We ran r²SCAN+rVV10 on SiS [Cmc21] and found that its ΔE_f is -0.49 eV/atom. We ran DFT-r2SCAN on Cs3SrEu4Mo8O32 [F222] (remark: the magnetic order is undecided) and found that its maximum local magnetic moment is 6.14 μB, its μ_0M_s is 0.38 T, its absolute value of the spin polarization at E_F is 100 % and its energy gain of the FM state over the most stable alternative spin configuration is 0.0 meV per magnetic atom. When a CuTaO3(110) slab [C2/m] is calculated with r²SCAN+rVV10, the ionization potential (semilocal DFT) is 6.01 eV and the electron affinity (semilocal DFT) is 4.20 eV. When Fe_Ni in Mg2Ni3O8 [C2/m] is calculated with r²SCAN, against HSE06's band edges, the donor ionization energy ΔE_D from the conduction band edge is 1.23 eV, the distance of the deepest charge transition level from the closer band edge is 1.23 eV, the photon energy ħω_max at the maximum of the defect emission band is 1.21 eV and the classical carrier capture barrier ΔE_b is 2.10 eV. When the (011) surface of GaVO4 [Cmcm] is calculated with r²SCAN+U+rVV10, the E_surf is 0.79 J/m2. When NdRhCl [R-3m] is calculated with vdW-DF3-opt2, the mass density is 6.29 g cm⁻³, the decomposition energy (negative if stable) is 77 meV/atom and the DOS(E_F) is 0.13 per eV per atom. When Bi2Sn2Te5 [P-3m1] is calculated with r²SCAN+rVV10, the mass density is 7.11 g cm⁻³, the decomposition energy (negative if stable) is 3 meV/atom and the cohesion energy is 3.00 eV/atom. We ran r²SCAN+rVV10 on a Hg8Zn3MoTe12(010) slab [P1] and found that its E_surf is 0.30 J/m2. When Zr2N [P-3m1] is calculated with DFT-r2SCAN, the mass density is 6.65 g cm⁻³, the cohesion energy is 6.73 eV/atom and the DOS(E_F) is 0.634 per eV per atom. When YZr3N4 [Cmmm] is calculated with DFT-r2SCAN, the incompressibility is 239 GPa. We ran DD-RSH-CAM with spin-orbit coupling on RbAlH2 [Cmcm] and found that its computed E_gap is 2.12 eV. When PrNi2Bi2 [P4/nmm] is calculated with DFT-r2SCAN, the ΔE_f is -0.37 eV/atom. We ran DFT-r2SCAN on Cu_i in Dy2FeN3 [Immm] (remark: may include the filling of a band) and found that its binding energy of a single interstitial Cu atom is -3.96 eV. When PbSnO2 [Pmmn] (scheme: MBD-FI, parts: layers) is calculated with HSE06+MBD-FI (on r²SCAN+rVV10's structures), the exfoliation energy E_exf from HSE06 with the MBD-FI dispersion correction is 21.6 meV/Å². When Ho2TeSe2 [Fddd] is calculated with the study of doping limits (r²SCAN+rVV10, against HSE06's band edges), the E_F − E_V at the p-type doping limit is 0.15 eV and the n-type Fermi-level pinning position below the conduction band edge is -0.742 eV. When Cu3Al [P4/nmm] is calculated with DFT-r2SCAN, the average volume per atom is 12.4 A^3/atom. When a ZnBeSi2N4(010) slab [Pc] is calculated with r²SCAN+rVV10, the E_surf is 2.57 J/m2. When Y6Bi17PtO36 [P1] is calculated with DFT-r2SCAN, the ΔE_f is -1.83 eV/atom. We ran DFT-HSE06 on orthorhombic perovskite CaTiO3 and found that its average volume per atom is 11.1 A^3/atom. Experimentally, it has a volume of 11.17 Å³/atom (diffraction). When NaCu(CO3)(SO4) [P21] is calculated with DFT-HSE06, the computed E_gap is 2.38 eV. When AgHg8Cd23Te32 [P-42m] is calculated with r²SCAN+rVV10, the incompressibility is 43 GPa. We ran r²SCAN+rVV10 on Ta2W2O11 [R-3m] and found that its mass density is 6.53 g cm⁻³, its decomposition energy (negative if stable) is 60 meV/atom and its cohesion energy is 6.93 eV/atom. When Sr2SiS4 [P21/m] is calculated with evGW0, the computed E_gap is 5.03 eV. Experimentally, Sr2SiS4 (P21/m) has an optical gap of 4.35 eV (roughly, the onset of absorption, at an unstated temperature, by diffuse reflectance, on a powder). When Sc4TaNb3(PO4)8(SO4)4 [P1] is calculated with r²SCANh, the computed min. direct gap is 3.99 eV, the computed SOC-corrected band gap is 3.98 eV, the mass density is 3.01 g cm⁻³ and the decomposition energy (negative if stable) is 28 meV/atom. When the (0001) surface of PtTe2 [P-3m1] is calculated with vdW-DF-cx, the E_surf is 0.34 J/m2. When the (001) surface of Y3GeN2 [C2/m] is calculated with DFT-r2SCAN, the E_surf is 1.25 J/m2. We ran DFT-r2SCAN on Gd2CoGe2 [C2/m] and found that its net magnetization is 0.00 Bohr magnetons per atom. We ran DFT-r2SCAN on U2Co3Si [P63/mmc] and found that its mass density is 13.39 g cm⁻³, its decomposition energy (negative if stable) is -60 meV/atom, its cohesion energy is 5.35 eV/atom and its DOS(E_F) is 0.83 per eV per atom. We ran r²SCANh on brookite TiO2 [Pbca] and found that its computed min. direct gap is 3.60 eV, its mass density is 4.16 g cm⁻³ and its decomposition energy (negative if stable) is 6 meV/atom. As measured, it has a band gap of 3.0 eV (brookite) and a density of 4.13 g/cm³ (brookite, specific gravity). We ran DFT-r2SCAN on ScTi2Sn [Cmcm] and found that its net magnetization is 0.00 Bohr magnetons per atom. When Ru4ZnP2 [P4/mmm] is calculated with RPBE (remark: on (001)), the RPBE potential of zero charge U_PZC is -0.02 V and the EDL capacitance calculated with the RPBE functional is 15.1 μF/cm². We ran DFT-r2SCAN on ScZr16Si7 [I422] and found that its net magnetization is 0.00 Bohr magnetons per atom.